Calculated properties

Task: estimate the HSE06 result for MoNb₅N₆ [P6̄2m, no. 189].
Answer: calculated energy band gap 0.00 eV

Q: What does PBEsol give for ordered InTe₀.₇₅S₀.₂₅ [Pm, no. 6]?
A: The volume per atom is 28.6 Å³ per atom.

Task: estimate the PBEsol result for KClF₂ [R3̄m, no. 166].
Answer: formation energy -1.73 eV/atom

Task: estimate the rev-vdW-DF2 result for LuWN3 [Pm].
Answer: volume per atom 14.6 Å³ per atom

Task: estimate the PET-OMAD-S (machine-learned potential) result for Al2NP [P-4m2] (-0.8% uniaxial strain along [100]).
Answer: volume per atom 14.7 Å³ per atom

Task: estimate the PBEsol result for La₆As₂Se₃S [C2, no. 5].
Answer: Θ_D (elastic) 279.0 K

Task: estimate the MS-B86bl result for BaIrRh [Imma, no. 74].
Answer: volume per atom 20.0 Å³ per atom

Q: What does AM05 give for ordered K₀.₅Na₁.₅Te [P4̄m2, no. 115]?
A: The CBM effective mass is 0.24 m_e.

Task: estimate the LDA result for FrCs₂TaO₄ [I4̄2m, no. 121].
Answer: volume per atom 24.3 Å³ per atom

Task: estimate the PBEsol result for Mg3ZnO4 [R-3m].
Answer: CBM effective mass 0.33 m_e

Task: estimate the PBEsol result for Ca₄PCl₅ [C2/m, no. 12].
Answer: bulk elastic modulus 23 GPa

Q: What does PET-OMat-S (machine-learned potential) give for Na₂Ca₂AsP [P4̄m2, no. 115]?
A: The G_Hill is 22.84 GPa, the Hill-averaged Young's modulus is 56.06 GPa, the C11 is 63.60 GPa, the C12 is 22.78 GPa, the C13 is 16.11 GPa and the C33 is 71.22 GPa.

Task: estimate the MS0 result for HfNiSi₄ [R3̄m, no. 166].
Answer: formation energy -0.18 eV/atom

Q: What does r2SCAN give for PdAlTe₄ [C2/m, no. 12]?
A: The unit-cell parameter a is 12.90 angstrom, the b is 4.076 angstrom, the c lattice constant is 6.955 angstrom, the density is 6.730 g/cc, the nearest-neighbor distance averaged over all atoms is 2.722 angstrom and the conventional unit-cell parameter β is 119.7 degrees.

Q: What does SevenNet-l3i5 (machine-learned potential) give for Cd3BAsO3 [P63/mmc]?
A: The G_Hill is 23.90 GPa, the Hill-averaged Young's modulus is 64.17 GPa, the C11 is 136.6 GPa, the C12 is 75.41 GPa, the C13 is 37.27 GPa and the C33 is 78.93 GPa.

Q: What does HSE06 give for Sn₂Si₃C₄Ge [R3m, no. 160] (at 4.5 GPa)?
A: The electronic density of states near the Fermi level (within about 0.2 eV) is 0.085 states/eV per atom.

Task: estimate the LDA result for PdC₂ [Pa3̄, no. 205].
Answer: volume per atom 9.7 Å³ per atom

In experiments on TaGe2 (P6222) at ambient pressure, the volume is 15.79 Å³/atom (diffraction).
Task: estimate the LDA result for C40 TaGe₂ (at 20 GPa).
Answer: volume per atom 14.1 Å³ per atom

Q: What does r2SCAN+D3(BJ)-ATM give for Cu₂CdGeTe₄ [I4̄2m, no. 121] (+1.6% uniaxial strain along [001])?
A: The ΔE vs. the undeformed cell is 0.854 meV/atom and the uniaxial normal stress (compression negative) is 0.621 GPa.

Task: estimate the HSE06 result for Mg₂Zn₃Se₄Te [R3m, no. 160] (-1.2% uniaxial strain along [1-100]).
Answer: unit-cell parameter a 4.124 angstrom, c lattice constant 51.62 angstrom, density 4.473 g/cc, nearest-neighbor distance averaged over all atoms 2.512 angstrom, min. Se–1NN distance 2.465 angstrom and maximum first-shell Se–neighbour separation r_max 2.575 angstrom

Q: What does r2SCAN give for Ta₅Pt [C2/m, no. 12] (+1.5% biaxial strain in the (100) plane)?
A: The maximum first-shell Ta–neighbour separation r_max is 3.423 angstrom and the perpendicular strain ε_⊥ along the (100) normal is -1.642 %.

Task: estimate the HSE06+BSE result for Ruddlesden-Popper Ba2SnO4 [I4/mmm] (+2% uniaxial strain along [110]).
Answer: RI at 589 nm (incl. excitons) 2.141

Task: estimate the AM05 result for TiPtPd₂ [Cmcm, no. 63].
Answer: calculated energy band gap 0.00 eV

Task: estimate the MS0 result for Sc2CuSi2 [P4/mbm].
Answer: electronic density of states near the Fermi level (within about 0.2 eV) 0.494 states/eV per atom